Calculated properties

Calculations on VBr2 (space group P-3m1, #164) with PBE+U (remark: not the ground state) yield a calculated band-gap energy of 3.05 eV.
With HSE06, we obtain for ordered SrZr0.25Ti0.75O3 (space group Pmmm, #47) a calculated band-gap energy of 3.54 eV.
Calculations on Sc2Cs2SO3 (space group R-3m, #166) (on the lattice of Cs2Al2SO3) with HSE06 yield a calculated band-gap energy of 5.14 eV.
Calculations on CdTe5 (space group Pmna, #53) with LDA yield a calculated band-gap energy of 0.00 eV.
With GW (G0W0 from PBEsol), we obtain for BSb (space group F-43m) a calculated band-gap energy of 1.15 eV.
With r²SCAN, we obtain for a 2D sheet of MnI2 a calculated band-gap energy of 2.16 eV.
Calculations on VTeClBr (space group Imm2, #44) with PBE+D3(BJ) yield a calculated band-gap energy of 0.00 eV.
With PBEsol, we obtain for Co2RhTa (space group P4/mmm, #123) (+1.5% biaxial strain in the (100) plane, other dimensions held) a calculated band-gap energy of 0.00 eV.
With PBEsol, we obtain for ReCrO6 (space group P4mm, #99) (on the lattice of CrMoO6) a calculated band-gap energy of 0.00 eV.
With PBEsol, we obtain for HfTiCrN3 (space group P3m1, #156) (-2% biaxial strain in the (0001) plane) a calculated band-gap energy of 0.00 eV.
With LDA, we obtain for MoV3Ti4N4 (space group Pmm2, #25) (-3% biaxial strain in the (010) plane) a calculated band-gap energy of 0.00 eV.
With r²SCAN, we obtain for B2 OsHf (+2% biaxial strain in the (111) plane, other dimensions held) a calculated band-gap energy of 0.00 eV.
With LDA, we obtain for ordered TiSi0.5Ge0.5O4 (space group Imm2, #44) a calculated band-gap energy of 1.29 eV.
Calculations on InAlN2 (space group P3m1) with HSEsol yield a calculated band-gap energy of 2.05 eV. Measurements on Al0.5In0.5N (alloy, wurtzite, P63mc) find an optical gap of 2.56 eV (film, sputtered on sapphire, degenerate n-type 10^20-10^21 cm-3, Burstein-Moss shifted).
With HSE06@PBE, we obtain for Al2CaS4 (space group Fd-3m, #227) a calculated band-gap energy of 3.46 eV. Measurements on Al2CaS4 (Fddd) find a band gap of 4.83 eV (single crystal, 13 K, optical absorption).
With rVV10, we obtain for WReS2Se2 (space group P3m1, #156) (at 1.5 GPa) a calculated band-gap energy of 0.00 eV.